{"compound": "K2SbBr5", "space_group": "C2", "method": "r2SCAN+rVV10 shifted to the HSE06 gap", "n(589 nm) at 13° from the a axis": 1.99, "n(589 nm) at 19° from c": 2.01, "n_b(589 nm)": 2.22}
{"compound": "Al3Ir2Mn", "space_group": "P4/mmm", "method": "r²SCAN", "total magnetic moment per atom [μ_B/atom]": 0.00}
{"compound": "NpZnRbS3", "space_group": "Cmcm", "method": "r2SCAN+rVV10", "computed E_g [eV]": 1.31}
{"compound": "CuTi4N2", "space_group": "Cmcm", "method": "r²SCAN", "bare conduction-electron plasma energy E_p [eV]": 3.01, "minimum unscreened ħω_p over polarizations [eV]": 2.55, "lowest-energy plasmon [eV]": 14.94, "solar absorptance α_s (opaque) [%]": 45, "fraction of daylight transmitted by a 10-nm-thick film [%]": 26, "width of the energy range where the principal components of Re ε differ in sign [eV]": 0.00}
{"compound": "BaNi2P2O8", "space_group": "R-3", "method": "r2SCAN+U", "formation energy from the elements [eV/atom]": -2.45}
{"compound": "RbNaAgBi", "space_group": "P21/m", "method": "r2SCAN+rVV10", "n(Rb 4p) per atom summed over filled states": 6.0, "rubidium 4p band centre (filled states only, valence band top at zero) [eV]": -12.12, "n(Ag 4d) per atom summed over filled states": 9.9, "silver 4d band centre (filled states only, valence band top at zero) [eV]": -4.21, "n(Bi 6s) per atom summed over filled states": 1.8, "bismuth 6s band centre (filled states only, valence band top at zero) [eV]": -10.01}
{"compound": "Ga3PtY4", "space_group": "Imm2", "method": "r²SCAN", "density of states at the Fermi energy including spin-orbit interaction [per eV per atom]": 0.57}
{"compound": "In2AgCu2MgY3", "space_group": "Amm2", "method": "r²SCAN", "lightness in the CIE L*a*b* color space": 79, "colour parameter a*": 1, "b*": 5, "CIELAB chroma C*": 5}
{"compound": "Al6MnSi2", "space_group": "P-62m", "method": "r²SCAN", "ω_p [eV]": 3.50, "r.m.s. Fermi speed [×10⁵ m/s]": 5.12, "ρλ [×10⁻¹⁶ Ω m²]": 22.2, "minimum unscreened plasma frequency [eV]": 1.83, "largest intraband plasma frequency [eV]": 5.48, "ρ_0λ along the best axis [×10⁻¹⁶ Ω m²]": 9.38}
{"compound": "Al3Zn3Sc2", "space_group": "Pm", "method": "r²SCAN", "N(E_F) [per eV per atom]": 0.43}
{"compound": "HfTiSi2", "space_group": "Pmc21", "method": "r²SCAN", "reflectivity (450 nm) [%]": 44, "reflectivity (550 nm) [%]": 47, "reflectivity (633 nm) [%]": 51, "reflectivity (650 nm) [%]": 51}
{"compound": "CrMnSb2O8", "space_group": "Cmmm", "method": "r2SCAN+U", "atomic volume [Å3/atom]": 11.0}
{"compound": "ZrTa5Nb4", "space_group": "P4/mmm", "method": "r²SCAN", "shear modulus [GPa]": 48.5, "elastic modulus [GPa]": 133, "Poisson ratio": 0.37, "density ρ [g cm⁻³]": 12.2, "K [GPa]": 172, "universal elastic anisotropy (A_U)": 0.14}
{"compound": "In2CuIr2FeTi2", "space_group": "P-4m2", "method": "r²SCAN", "ω_p [eV]": 3.08, "r.m.s. Fermi speed [×10⁵ m/s]": 3.21, "ρλ [×10⁻¹⁶ Ω m²]": 18.1, "minimum unscreened plasma frequency [eV]": 3.01, "largest intraband plasma frequency [eV]": 3.12, "ρ_0λ along the best axis [×10⁻¹⁶ Ω m²]": 17.6}
{"compound": "Al2PtTi3N", "space_group": "Fd-3m", "method": "r²SCAN", "magnitude of the Al quadrupole coupling constant [MHz]": 0.369, "position of the highest-frequency peak in the aluminum NQR spectrum [MHz]": 0.111, "V_zz(N) [×10²¹ V/m²]": -0.50, "asymmetry parameter of the electric field gradient at N": 0.00, "magnitude of the N quadrupole coupling constant [MHz]": 0.249, "position of the highest-frequency peak in the nitrogen NQR spectrum [MHz]": 0.187}
{"compound": "SrCa2P", "space_group": "R-3m", "method": "r2SCAN+rVV10", "real part of the relative permittivity at 633 nm": -1.1, "absorptive part ε_2 of the complex permittivity for 633 nm light": 4.4}
{"compound": "Ta2Co3Si", "space_group": "P63/mmc", "method": "r²SCAN", "⟨V_Bader⟩(Ta) [Å³]": 13.5, "⟨V_Bader⟩(Co) [Å³]": 11.9, "⟨V_Bader⟩(Si) [Å³]": 12.3}
{"compound": "MnTi4N5", "space_group": "I4/m", "method": "r2SCAN+SOC", "magnetic anisotropy energy density [MJ/m³]": 0.12, "magnetocrystalline anisotropy energy [meV per magnetic atom]": 0.071}
{"compound": "Na5Ca2Al(PO4)4", "space_group": "Cc", "method": "r2SCAN+SOC", "r2SCAN band gap with spin-orbit coupling [eV]": 5.50}
{"compound": "Bi9I2", "space_group": "P2_1/m", "method": "r2SCAN+rVV10", "atomic volume [Å3/atom]": 37.1, "observed": "volume 36.59 Å³/atom (diffraction)"}
{"compound": "Fe3O2F4", "space_group": "C2", "method": "r2SCAN+U", "atomic volume [Å3/atom]": 11.3}
{"compound": "argentous fluoride", "space_group": "P2_1/m", "method": "r²SCAN", "N(E_F) [per eV per atom]": 0.033}
{"compound": "ZnNiGeO4", "space_group": "P4122", "method": "r2SCAN+U shifted to the HSE06 gap", "refractive index in the long-wavelength limit": 1.93, "high-frequency dielectric constant ε_∞": 3.72, "refractive index at 589 nm": 1.96, "static electronic birefringence": 0.002, "589 nm birefringence": 0.002, "Abbe number V_d": 39}
{"compound": "Sr4Ni3Bi8", "space_group": "P-4m2", "method": "r2SCAN+rVV10", "N(E_F) [per eV per atom]": 0.60}
{"compound": "InIrO4", "space_group": "I41md", "method": "r²SCAN", "minimum Ir–O interatomic distance [Å]": 1.91, "minimum In–O interatomic distance [Å]": 2.06}
{"compound": "Pd4Ge3Si", "space_group": "Pm", "method": "r²SCAN", "average imaginary part of the interband relative permittivity (800–2500 nm)": 28}
{"compound": "RbScC2O6", "space_group": "C2/c", "method": "r²SCAN", "⟨V_Bader⟩(Rb) [Å³]": 25.0, "⟨V_Bader⟩(Sc) [Å³]": 8.5, "⟨V_Bader⟩(C) [Å³]": 3.2, "⟨V_Bader⟩(O) [Å³]": 15.6}
{"compound": "Sn5Mn3Li4O16", "space_group": "Cm", "method": "r2SCAN+U", "total spin moment M_spin with spin–orbit coupling (SOC) [μB per formula unit]": 5.00}
{"compound": "Ga3CaSr", "space_group": "Cmcm", "method": "r²SCAN", "V_zz(Sr) [×10²¹ V/m²]": -0.62, "asymmetry parameter of the electric field gradient at Sr": 0.63, "magnitude of the Sr quadrupole coupling constant [MHz]": 4.59, "position of the highest-frequency peak in the strontium NQR spectrum [MHz]": 0.739, "V_zz(Ca) [×10²¹ V/m²]": -0.80, "asymmetry parameter of the electric field gradient at Ca": 0.36}
{"compound": "GaSe2", "space_group": "P-1", "method": "r2SCAN+rVV10", "V_zz(Ga) [×10²¹ V/m²]": -5.53, "asymmetry parameter of the electric field gradient at Ga": 0.51, "magnitude of the Ga quadrupole coupling constant [MHz]": 22.9, "position of the highest-frequency peak in the gallium NQR spectrum [MHz]": 11.9}
{"compound": "CoNbGe", "space_group": "Pnma", "method": "r²SCAN", "slope of ln(magnetic moment) vs. ln(volume)": 17.8, "K [GPa]": 189}
{"compound": "Mg5Ca", "space_group": "P6/mmm", "method": "r²SCAN", "ε_2^inter(3 eV)": 4.4, "ε_2^inter(5 eV)": 1.4}